* CsAlS2 in C2/c, +1.6% uniaxial strain along [010]: rSCAN calculated smallest direct gap 4.007 eV
* MgAlSiN₃ in P2₁: HSEsol calculated smallest direct gap 5.869 eV, hole mass (harmonic mean over directions) 1.331 m_e, shear modulus (Hill average) 119.8 GPa, Young's modulus (Hill average) 300.0 GPa, Poisson's ratio (Hill average) 0.252, longitudinal speed of sound in a polycrystal 10.56 km/s
* Li2NaInCl6 in R3: HSE06 hybrid DFT calculated smallest direct gap 5.156 eV
* MgHg₂Zn₂Se₅ in I4̄m2: HISS calculated smallest direct gap 1.487 eV
* alpha-Bi₂O₃: r2SCAN meta-GGA calculated smallest direct gap 2.974 eV [measured: Bi2O3 (β, tetragonal, P-421c): band gap 2.58 eV]
* BiAs3S2Te4 in R3m: rVV10 calculated smallest direct gap 0.221 eV
* Rb₂AuCuSe₂ in C2/m, uniaxially strained by +2% along [100], zero transverse strain: DD-r2SCANH calculated smallest direct gap 3.158 eV
* Rb₂K₂BeAsP in R3m, uniaxial strain ε = -3% along [112̄0]: r2SCAN0 calculated smallest direct gap 2.437 eV
* AlBP₂ in P4̄m2: r2SCAN0 calculated smallest direct gap 2.360 eV
* MgZnO₂ in R3m, +3.6% biaxial strain parallel to (101̄0): HSE06 hybrid DFT calculated smallest direct gap 2.987 eV [measured: MgZnO2 (alloy, P63mc): band gap 4.5 eV (film)]
* GeGa₂O₄ in Ama2: HSE12 calculated smallest direct gap 5.111 eV
* NaHf2N3 in P-3m1: DFT (PBEsol) calculated smallest direct gap 2.577 eV